Calculated properties

crystal, space group, method, remark, atomic volume [Å3/atom], experiment
In2SSe, "P4/mmm, no. 123", DFT (LDA), -, 22.7, -
O8SnTi3, "R-3, no. 148", MACE-MPA-0 (machine-learned potential), -, 10.2, -
GaO3Sc, "R3c, no. 161", DFT (LDA), -, 10.3, -
Mo3N2W, "Imm2, no. 44", PET-MAD-S 1.6 (machine-learned potential), -, 12.1, -
AlGa3Sb4, "Cm, no. 8", MACE-MPA-0 (machine-learned potential), -, 29.8, -
HfN5Ti4, "Immm, no. 71", DFT-PBE, -, 10.1, -
Fe6IrNi3Ru2, "Cmmm, no. 65", DFT-PBEsol, -, 11.6, -
Sn3Ge5, P-43m, DFT (r2SCAN), -, 27.3, -
Ba2N, "R-3m, no. 166", PET-OMAD-S (machine-learned potential), -, 34.4, "volume = 35.03 Å³/atom (293 K, diffraction)"
Ca2N, R-3m, CHGNet 0.3.0 (machine-learned potential), doubtful: it relaxed to a cell whose proportions differ from the given one's by over 8%, 26.9, "volume = 24.02 Å³/atom (298 K, diffraction)"
Nb4S3Se4Te, "Cm, no. 8", DFT (LDA), -, 21.0, -
CoMnP, "P-62m, no. 189", DFT-PBE, -, 11.3, CoMnP (Pnma): volume = 11.64 Å³/atom (diffraction)
baddeleyite O2Ti, -, PET-MAD-S 1.6 (machine-learned potential), -, 9.8, volume = 8.68 Å³/atom (diffraction)
Al2As2Ga2PSb, "P2, no. 3", GFN1-xTB (tight binding), -, 23.5, -
ClGePSn, "Pmn21, no. 31", rev-vdW-DF2, -, 24.8, -
Ag3NO4, "P-43n, no. 218", SevenNet-0 (machine-learned potential), -, 13.2, -
O9Pb3TiZr2, "P3m1, no. 156", DFT-PBEsol, -, 13.7, -
F6K2Ni, "Fm-3m, no. 225", SevenNet-l3i5 (machine-learned potential), -, 15.5, -
Mg4Zn3O7, C2/m, MACE-MPA-0 (machine-learned potential), -, 9.9, -
rock salt BiSc, "Fm-3m, no. 225", vdW-DF-cx, -, 26.4, -
beta-quartz O2Si, -, DFT (r2SCAN), -, 13.7, volume = 13.23 Å³/atom (diffraction)
Co, "Im-3m, no. 229", MEAM (force field), -, 11.1, Co (Fm-3m): volume = 11.13 Å³/atom (diffraction)
Al12NbTiW2, "I4/mmm, no. 139", DFT-PBEsol, -, 15.2, -
CIn2S, "R3m, no. 160", DFT-PBEsol, -, 20.6, -